KMoOsO6 (P-31m) by N12 (remark: doubtful: it includes the strain energy of another functional's geometry) => E − E(P312 ordering) -38.00 meV per atom
Sc2O3 (P63/mmc), on the lattice of Ga2O3 by r²SCAN => elastic stiffness constant C33 469.4 GPa, elastic stiffness constant C44 67.87 GPa, polycrystalline Poisson's ratio ν (Hill average) 0.413, longitudinal acoustic velocity (polycrystalline average) 9.951 km/s, speed of sound (shear waves, polycrystal) 3.824 km/s, θD from the mean sound velocity 594.2 K [expt.: Sc2O3 (Ia-3): transverse speed of sound 4.8 km/s (at room temperature, by ultrasonic pulse-echo, on a polycrystal); unstrained Sc2O3 (Ia-3): Poisson's ratio 0.288 (polycrystal, 99.8% dense, ultrasonic pulse-echo), longitudinal speed of sound 8.803 km/s (polycrystal, 99.8% dense, ultrasonic pulse-echo)]
SrCu2S2 (I4/mmm) by HSE => calculated Eg (direct) 2.047 eV
AgCNSe (Pnnm), (010) biaxial strain, ε∥ = +2.4%, ε⊥ = 0 by HSE => calculated band gap 3.05 eV
C20H20F6O4PS12 (P-1), P = 1.5 GPa by rVV10 => frequency of the lowest Γ-point optical mode (negative values denote imaginary frequencies) 39.13 cm⁻¹
MnFe2Co4Ni2 (P3m1) by PET-OMat-S (machine-learned potential) => Hill-averaged shear modulus GH 76.71 GPa, VRH Young's modulus 196.8 GPa, elastic stiffness constant C11 293.3 GPa, elastic stiffness constant C12 107.2 GPa, elastic stiffness constant C13 57.21 GPa, elastic stiffness constant C33 327.2 GPa
GaVO4 (Cmmm) by GGA-PBEsol => average electron effective mass 0.72 mₑ
C8H7BrS2 (P-1) by r2SCAN+D3(BJ)-ATM (remark: without LO-TO splitting) => highest optical phonon frequency at Γ 3231 cm⁻¹